* S in Pm-3m: r²SCAN+D3(BJ) mean atomic volume 16.7 Å3/atom; vs experiment: S (Fddd): volume 25.76 Å³/atom (298 K, diffraction)